DFT results

Mo2SSe3 [P21/m], sheet, 1 layer by HSE06@PBE -> computed energy band gap 2.1 eV
ZnSnN2 [P3m1], (11-20) surface, 6.8 Å film by PBEsol -> computed energy band gap 0.2 eV
CdMn2S4 [Fd-3m] by PBEsol (remark: not the ground state) -> computed energy band gap 0.0 eV
LaCoO3 [R-3c] by r²SCAN -> computed energy band gap 0.5 eV; vs experiment: band gap = 0.6 eV (rhombohedral distorted perovskite)
scheelite-type PbWO4 [I41/a] by PBE0@PBE -> computed energy band gap 5.0 eV; vs experiment: optical gap = 4.3 eV (exciton peak from polarized reflectivity)
lanthanum yttrium aluminum oxide LaYAl2O6 [R32] by GW (G0W0@PBE) -> computed energy band gap 6.9 eV
CdHg2SeTe2 [P3m1], (11-20) surface, 9.2 Å film by PBE -> computed energy band gap 0.8 eV
H4MnO2Cl2 [C2/m] by HSEsol (remark: not the ground state) -> computed energy band gap 4.9 eV